Q: What does r2SCAN give for Cr₂GaC MAX phase?
A: The density of states within about 0.2 eV of the Fermi level is 0.710 states/eV per atom.

Task: estimate the PET-MAD-S 1.6 (machine-learned potential) result for gamma-CuBr (F-43m).
Answer: longitudinal speed of sound in a polycrystal 3.571 km/s, transverse speed of sound in a polycrystal 1.447 km/s and elastic Debye temperature 172.7 K
As measured, CuBr (F-43m) has a longitudinal speed of sound of 3.33 km/s (single crystal, low temperature, resonant Brillouin scattering) and a Debye temperature of 163 K (from elastic constants, from the elastic constants measured by Hanson et al.).

Task: estimate the r²SCAN+D3(BJ)-ATM result for Pt₃S₂Se₄ (No. 12) (remark: doubtful: it relaxed to a cell whose proportions differ from the given one's by over 8%).
Answer: calculated band gap 0.50 eV

Q: What does LDA give for Mg₂Ag₄SiGeTe₈ (No. 5) (remark: doubtful: the gap is so narrow that the bands may be inverted)?
A: The mean electron mass is 0.07 m_e.